Calculated properties

Q: What does BEEF-vdW give for wolframite-type magnesium tungsten oxide?
A: The bulk modulus B is 129 GPa.
As measured, MgWO4 (P2/c) has a bulk modulus of 144 GPa (single crystal, high-pressure single-crystal diffraction of Macavei and Schulz).

Q: What does LAK give for marcasite-type iron diselenide?
A: The bulk modulus B is 58 GPa.
In the lab, FeSe2 (Pnnm) shows a bulk modulus of 114.1 GPa (marcasite, single crystal, 298 K, third-order Birch-Murnaghan fit, K0' fixed at 4.6, single-crystal X-ray diffraction).

Task: estimate the revTPSS result for cubic boron arsenide.
Answer: volume per atom 14 A^3/atom
Experiment gives it a volume of 13.63 Å³/atom (diffraction).

Task: estimate the revPBE+D3 result for cesium silver bismuth chloride double perovskite.
Answer: volume per atom 32 A^3/atom
In experiments on it, the volume is 31.43 Å³/atom (293 K, diffraction).

Task: estimate the PBE0 result for orthorhombic bixbyite manganese sesquioxide.
Answer: spin moment at the Mn site 3.36 Bohr magnetons
When it is measured, the ordered moment is 3.3 μB (for Mn, 2 K, neutron powder diffraction).

Task: estimate the vdW-DF2 result for chalcopyrite zinc germanium arsenide.
Answer: E_form -0.2 eV/atom
Measurements on ZnGeAs2 (I-42d) find a formation enthalpy of -73.2 kJ/mol.

Task: estimate the RPBE result for Ca10Ge16B6O51 (Pba2, No. 32).
Answer: lattice parameter a 15.462 angstrom, unit cell dimension b 26.988 angstrom and c-axis length 4.829 angstrom

Q: What does r2SCAN+rVV10 give for Ti2Ga (P63/mmc, No. 194)?
A: The magnetic moment per atom is 0.2 Bohr magnetons per atom.